DFT-r2SCAN run on ZnTaO3 (P-1) finished: volume = 13.7 A^3/atom
r2SCANh run on Ca2 Li4 Mg1 N6 Si2 (#12) finished: volume = 10.6 A^3/atom
DFT-r2SCAN run on BaZn2O3 (Cmc21) finished: volume = 14.9 A^3/atom
DFT-r2SCAN run on Fe2 Hg1 Sc6 (#71) finished: volume = 20.6 A^3/atom
optB86b-vdW run on Dy2Sc (P63/mmc) finished: volume = 27.9 A^3/atom
r2SCAN+rVV10 run on Cu2 Hg1 S3 Sn1 Te1 (#8) finished: volume = 23.0 A^3/atom
r2SCANh run on zinc silicate-II finished: volume = 11.2 A^3/atom; vs measured: Zn2SiO4 (R-3): volume 12.52 Å³/atom (diffraction)
r2SCANh run on NaTlS2 (R-3m) finished: volume = 22.1 A^3/atom
DFT-HSE06 run on silicon dicarbodiimide (#224) finished: volume = 20.9 A^3/atom
DFT-r2SCAN run on Ge7 N10 Ra1 (#7) finished: volume = 13.9 A^3/atom
DFT-r2SCAN run on Cu2 Mg1 S3 Si1 Te1 (#8) finished: volume = 20.5 A^3/atom
DFT-r2SCAN run on As7 Bi1 Ga8 (#216) finished: volume = 23.8 A^3/atom
DFT-HSE06 run on ordered In0.75Al0.25N (#8) finished: volume = 14.1 A^3/atom
DFT-r2SCAN run on Ba2 O5 Sc2 (#46) finished: volume = 16.3 A^3/atom
DFT-r2SCAN run on zinc hexafluorogermanate (#148) finished: volume = 11.8 A^3/atom
r2SCAN+U run on LiNbO3-type ZnTiO3 (R3c) finished: volume = 10.3 A^3/atom